We ran DFT-HSE06 on the (110) surface of YZrZn2 (space group Fm-3m) (4.8 Å film) (remark: doubtful: it includes the strain energy of another functional's geometry) and found that its surface energy is 1.17 J/m^2.
Measurements on GaTaO4 (P2/c) find a band gap of 4.61 eV (powder, diffuse reflectance). We ran rMS-RPBEl on GaTaO4 (space group Cmmm) and found that its calculated largest energy gap near the Fermi level is 2.326 eV and its calculated E_gap (HOMO-LUMO) is 2.326 eV.
We ran r2SCAN+SOC on a (110)-oriented Au3Pd2Ca2 surface (space group #12) (12.0 Å thin film) and found that its vacuum work function is 3.23 eV.
When a (100)-oriented La4SSe5 surface (space group #71) (4.3 Å thin film) is calculated with DFT-r2SCAN, the mean nearest-neighbor separation is 2.812 angstrom, the separation of the film's two opposite outermost atomic planes is 3.728 angstrom and the shortest nearest-neighbor distance is 2.651 angstrom.
We ran rVV10 on a 2D sheet of alpha-zirconium nitride chloride (space group #59) (2L) and found that its cleaving energy is 0.28 J/m^2.
When a (110)-oriented Ce2Si7 surface (space group #65) (11.4 Å thin film) is calculated with DFT-PBEsol (remark: doubtful: the average over energy may be far from the value at the Fermi level itself, and can even change the other way), the average DOS within approximately ±0.2 eV of the Fermi level is 0.920 states/eV per atom.
We ran DFT-HSE06 on the (110) surface of Sc4PdIn3 (space group P4/mmm) (9.3 Å film) (remark: doubtful: it includes the strain energy of another functional's geometry) and found that its surface energy is 1.09 J/m^2.
We ran HSE12s on a 2D sheet of titanium diselenide (space group #194) (3L) and found that its average DOS within approximately ±0.2 eV of the Fermi level is 0.124 states/eV per atom.
We ran DFT-HSE06 on a molybdenum-for-zirconium substitution in AlAu2Zr3 (space group #227) (1/12 substitution) and found that its calculated E_gap (HOMO-LUMO) is 0.000 eV.
We ran HSE03 on neutral antisite zinc on the tin sublattice (site 2 of 4) in a sheet of ZnSn4MgO6 (simulation box of 36 atoms) (remark: doubtful) and found that its ionization potential (IP) is 5.46 eV.
When neutral antisite arsenic on the gallium sublattice (site 4 of 4) in Ga4InAsSb4 (space group #8) (30 atoms per supercell, pure elements as reference) is calculated with N12 (remark: doubtful: it includes the strain energy of another functional's geometry), the E_form is 1.17 eV.
When a bismuth-for-magnesium substitution in magnesium cyanamide (space group #166) (1/8 substitution) is calculated with DFT-HSE06 (remark: doubtful: it includes the strain energy of another functional's geometry), the substitution energy is 6.84 eV.
When a tellurium-for-antimony substitution in Mn2SrSb2 (space group #164) (1/12 substitution) is calculated with TM (remark: doubtful: it includes the strain energy of another functional's geometry), the substitution energy is -0.36 eV.
When a (110)-oriented La2AsSe surface (space group #123) (9.1 Å thin film) is calculated with optB88-vdW (remark: doubtful), the vacuum work function is 3.01 eV.
We ran DFT-HSE06 on Ga2MnTiY2B (space group #8) and found that its average DOS within approximately ±0.4 eV of the Fermi level is 0.382 states/eV per atom, its spin polarization near the Fermi level is 3.23 %, its maximum site-projected spin moment is 3.796 μ_B and its ΔH_mix relative to Y2Mn2Ga2B (C2/m) and Y2Ti2Ga2B (C2/m) is -277.0 meV per atom.
We ran PET-MAD-S 1.6+D3(BJ) (machine-learned potential) on CdZnCu4Si2S4Se4 (space group #1) and found that its bulk modulus K is 75 GPa.